DFT results

Crystal & Space group & System & Theory & Remark & Result & measured \\
\hline
Ta2NbSi6 & C222 & on the lattice of Ta2NbGe6 & optB88-vdW & - & near-Fermi-level density of states (DOS, window half-width ≈ 0.2 eV) 0.373 states/eV per atom & - \\
R8 Ge & R-3 & +3% biaxial strain in the (0001) plane, other dimensions held & DFT (PBEsol) & - & near-Fermi-level density of states (DOS, window half-width ≈ 0.2 eV) 0.169 states/eV per atom & - \\
L10 CoNi & - & - & DFT (PBEsol) & - & near-Fermi-level density of states (DOS, window half-width ≈ 0.2 eV) 1.087 states/eV per atom; Fermi velocity averaged over the Fermi surface 3.413 10⁵ m/s; spin polarization near E$_{F}$ -73.92 %; largest atomic spin magnetic moment 1.765 μ_B & CoNi (alloy, Fm-3m): ordered moment = 1.8 μB (for Co, neutron diffuse scattering) \\
FeCo$_{3}$ & Pmm2, no. 25 & - & r2SCAN meta-GGA & - & near-Fermi-level density of states (DOS, window half-width ≈ 0.2 eV) 1.080 states/eV per atom; Fermi velocity averaged over the Fermi surface 2.423 10⁵ m/s; spin polarization near E$_{F}$ -74.67 %; largest atomic spin magnetic moment 2.822 μ_B & - \\
B3 hafnium nitride & - & - & DFT (PBE) & - & near-Fermi-level density of states (DOS, window half-width ≈ 0.2 eV) 0.327 states/eV per atom; Fermi velocity averaged over the Fermi surface 7.345 10⁵ m/s & - \\
zincblende Sn$_{0.5}$Ge$_{0.5}$ & - & +2.25% shear strain between [110] and [001] & LAK & - & near-Fermi-level density of states (DOS, window half-width ≈ 0.2 eV) 0.009 states/eV per atom & - \\
Hf2WRuN4 & Pmmm & - & DFT (PBE) & - & near-Fermi-level density of states (DOS, window half-width ≈ 0.2 eV) 0.545 states/eV per atom & - \\
zirconium nitride & P6$_{3}$/mmc, no. 194 & -1% biaxial strain in the (0001) plane & DFT (PBE) & - & near-Fermi-level density of states (DOS, window half-width ≈ 0.2 eV) 0.283 states/eV per atom; strain-induced change in total energy 4.588 meV per atom; mean in-plane stress (negative in compression) -5.750 GPa & - \\
ordered W$_{0.8}$Mo$_{0.2}$ & C2/m, no. 12 & - & DFT (PBEsol) & - & near-Fermi-level density of states (DOS, window half-width ≈ 0.2 eV) 0.496 states/eV per atom & - \\
bcc titanium & - & - & r2SCAN meta-GGA & - & near-Fermi-level density of states (DOS, window half-width ≈ 0.2 eV) 1.951 states/eV per atom; Fermi velocity averaged over the Fermi surface 3.315 10⁵ m/s & - \\
NiCuAl$_{2}$ & Imm2, no. 44 & - & MS2 & - & near-Fermi-level density of states (DOS, window half-width ≈ 0.2 eV) 0.381 states/eV per atom; Fermi velocity averaged over the Fermi surface 6.640 10⁵ m/s & - \\
LaPd$_{2}$Si$_{2}$ & I4/mmm, no. 139 & on the lattice of LaMn2Si2 & RPBE & - & near-Fermi-level density of states (DOS, window half-width ≈ 0.2 eV) 0.728 states/eV per atom & - \\
aluminum antimonide & R-3m, no. 166 & - & DFT (PBEsol) & - & near-Fermi-level density of states (DOS, window half-width ≈ 0.2 eV) 0.525 states/eV per atom; Fermi velocity averaged over the Fermi surface 13.45 10⁵ m/s & - \\
CoSb$_{2}$Te$_{4}$ & - & isolated sheet, +1.5% biaxial strain in its plane & DFT (PBEsol) & - & near-Fermi-level density of states (DOS, window half-width ≈ 0.2 eV) 0.568 states/eV per atom; spin polarization near E$_{F}$ 51.76 %; largest atomic spin magnetic moment 0.960 μ_B & - \\
NbAg & P4/mmm, no. 123 & +3% biaxial strain in the (001) plane, other dimensions held & optB88-vdW & - & near-Fermi-level density of states (DOS, window half-width ≈ 0.2 eV) 1.065 states/eV per atom; Fermi velocity averaged over the Fermi surface 4.951 10⁵ m/s & - \\
tetragonal tin monophosphide & - & -2% biaxial strain in the (001) plane & r2SCAN meta-GGA & - & near-Fermi-level density of states (DOS, window half-width ≈ 0.2 eV) 0.226 states/eV per atom; Fermi velocity averaged over the Fermi surface 14.44 10⁵ m/s & - \\
Fe2CoPt & Cmcm & - & DFT-LDA & - & near-Fermi-level density of states (DOS, window half-width ≈ 0.2 eV) 0.851 states/eV per atom; spin polarization near E$_{F}$ -46.57 %; largest atomic spin magnetic moment 2.618 μ_B & - \\
VNb$_{2}$TaC$_{4}$ & R3m, no. 160 & +1% uniaxial strain along [0001] & r2SCAN meta-GGA & - & near-Fermi-level density of states (DOS, window half-width ≈ 0.2 eV) 0.389 states/eV per atom & - \\
TaW2CN2 & Amm2 & - & DFT (PBEsol) & - & near-Fermi-level density of states (DOS, window half-width ≈ 0.2 eV) 0.332 states/eV per atom & - \\
Ag$_{2}$PbSnS$_{4}$ & C2/m, no. 12 & - & rSCAN & - & near-Fermi-level density of states (DOS, window half-width ≈ 0.2 eV) 0.198 states/eV per atom & - \\
TaMoS$_{4}$ & P-6m2, no. 187 & +1.2% biaxial strain in the (0001) plane & RPBE & - & near-Fermi-level density of states (DOS, window half-width ≈ 0.2 eV) 0.387 states/eV per atom & - \\
Ru₂IrNiAl₄ & R-3m & - & DFT (PBE) & - & near-Fermi-level density of states (DOS, window half-width ≈ 0.2 eV) 0.186 states/eV per atom & - \\
Ir$_{3}$RhAl$_{4}$ & Im-3m, no. 229 & - & DFT-LDA & doubtful & near-Fermi-level density of states (DOS, window half-width ≈ 0.2 eV) 0.285 states/eV per atom & - \\
HfTiVN$_{3}$ & P3m1, no. 156 & +1.6% biaxial strain in the (10-10) plane & AM05 & - & near-Fermi-level density of states (DOS, window half-width ≈ 0.2 eV) 0.491 states/eV per atom; strain-induced change in total energy 8.580 meV per atom; mean in-plane stress (negative in compression) 8.626 GPa & - \\